First-principles data

tetragonal ordered CdSe₀.₅Te₀.₅ (P4/nmm) / rev-vdW-DF2 / density of states within about 0.2 eV of the Fermi level: 0.360 states/eV per atom
orthorhombic YZnAl (Imm2) / PET-MAD-S 1.6 (machine-learned potential) / lowest optical phonon at the zone centre (negative if imaginary): 75.67 cm⁻¹
rhombohedral ordered Sn₀.₅Ge₀.₅Bi₂Se₄ (R3m) / r2SCAN / volume: 32.0 Å³ per atom
Cd3Be5S4Se4 (P3m1), at 8 GPa / PBEsol / hole mass (harmonic mean over directions): 0.335 m_e
tetragonal BaMnSb₂ (P4/nmm), on the lattice of SrMnSb2 / LAK / net moment: 0.00 μB per atom
triclinic ordered MgSiSb₀.₅P₀.₅As (P1) / r2SCAN-L / calculated smallest direct gap: 1.176 eV
monoclinic PbH₄O₂Br₂ (C2/m) / HSE06+BSE / binding energy of the lowest direct exciton: 0.961 eV / energy of the lowest bright exciton: 3.759 eV / refractive index at 589 nm with excitons: 2.071
hexagonal MgYPd (P6̄2m) / r2SCAN / density of states within about 0.2 eV of the Fermi level: 0.757 states/eV per atom
orthorhombic BeAg₂SnTe₄ (Fmm2) / r2SCAN-L / density of states within about 0.4 eV of the Fermi level: 0.225 states/eV per atom
Hg2CaGe (Fm-3m) / HSE06 / volume: 23.5 Å³ per atom
C54 TiSi₂ (Fddd), +1.5% shear strain between [100] and [001] / MS-B86bl / calculated band gap: 0.00 eV [experiment: unstrained TiSi2 (Fddd): band gap = 0 eV (a metal, no gap)]
tetragonal TaMoCo₆ (I4mm) / SevenNet-0 (machine-learned potential) / lowest optical phonon at the zone centre (negative if imaginary): 93.36 cm⁻¹
TaAlCo3Ni (R3m) / PBEsol+DMFT / largest lasting moment of a d shell in the paramagnet: 0.276 μB / largest instantaneous moment of a d shell: 1.459 μB / mass enhancement of the quasiparticles: 1.445
monoclinic Ir₂NiCu₂Al₅ (Cm) / HSE12s / calculated band gap: 0.00 eV
trigonal InAl₅As₃P₃ (P3m1) / r2SCAN / volume: 22.5 Å³ per atom
trigonal CdZn₂SeTe₂ (P3m1), +0.75% uniaxial strain along [11-20] / PBEsol / volume: 28.0 Å³ per atom
cubic HfAgF₆ (Fm3̄m) / r2SCAN / density of states within about 0.2 eV of the Fermi level: 0.716 states/eV per atom
tetragonal MnCu₃Zn₄ (P4/mmm), +1.5% biaxial strain in the (100) plane, other dimensions held / PBEsol / net moment: 0.33 μB per atom
monoclinic MnFe₃PtNi₃ (Cm), +2.4% shear strain between [010] and [001] / HSE06 (remark: not the ground state) / net moment: 2.01 μB per atom
Ta3W4 (I4/mmm) / r2SCAN / density of states within about 0.2 eV of the Fermi level: 0.605 states/eV per atom
C14H12O8S4 (P-1), -0.5% uniaxial strain along [001] / r2SCAN+D4 / volume: 11.1 Å³ per atom [experiment: unstrained C14H12O8S4 (P-1): volume = 11.43 Å³/atom (100 K, diffraction)]
tetragonal SmPt₂Zn₂ (P4/mmm), +1.6% biaxial strain in the (110) plane, other dimensions held / PBEsol+U+SOC / density of states within about 0.2 eV of the Fermi level: 0.875 states/eV per atom
cubic Ni₃Pb (Pm3̄m), on the lattice of Pd3Pb / HSEsol / largest spin moment on one atom: 0.766 μB
rhombohedral Zn₂In₂S₅ (R3m), -1.5% biaxial strain in the (11-20) plane / r2SCAN+D3(BJ) / energy relative to the unstrained cell: 3.354 meV/atom / mean in-plane stress, positive in tension: -1.588 GPa
trigonal Fe₃Al₂Si (P3̄m1), +2% biaxial strain in the (0001) plane / r2SCAN (remark: doubtful) / density of states within about 0.2 eV of the Fermi level: 0.795 states/eV per atom / spin polarisation near the Fermi level: -67.56 % / largest spin moment on one atom: 0.975 μB / energy relative to the unstrained cell: 10.83 meV/atom / mean in-plane stress, positive in tension: 7.407 GPa
tetragonal SrPtSn₂Ge (I4mm), on the lattice of SrNiSn2Ge / r2SCAN / density of states within about 0.2 eV of the Fermi level: 0.243 states/eV per atom / shear modulus (Hill average): 37.51 GPa / Young's modulus (Hill average): 100.3 GPa / elastic constant C11: 150.7 GPa / elastic constant C12: 65.77 GPa / elastic constant C13: 85.70 GPa
tetragonal Fe₄Co₃ (I4/mmm) / PBEsol / volume: 11.0 Å³ per atom
monoclinic Sc₃SbSe₂Te₄ (Pm) / BEEF-vdW / calculated band gap: 0.74 eV
cubic VNbFe₄ (F4̄3m) / SCAN (remark: doubtful: the cells may be in different spin or electronic states, so their differences needn't come from the stated change) / density of states within about 0.2 eV of the Fermi level: 0.715 states/eV per atom / spin polarisation near the Fermi level: 28.65 % / largest spin moment on one atom: 2.277 μB
tetragonal InGa₂ (I4/mmm), +3% uniaxial strain along [100], other dimensions held / LDA (remark: doubtful: the k-mesh, or the interpolation on it, may be too coarse) / density of states within about 0.2 eV of the Fermi level: 0.395 states/eV per atom / mean Fermi velocity: 11.29 10⁵ m/s
orthorhombic OsF₂I₂ (Cmmm) / r2SCAN (remark: doubtful: it includes the strain energy of another functional's geometry) / energy of formation: -1.05 eV per atom
Hf3CrN4 (R-3m) / WC / net moment: 0.23 μB per atom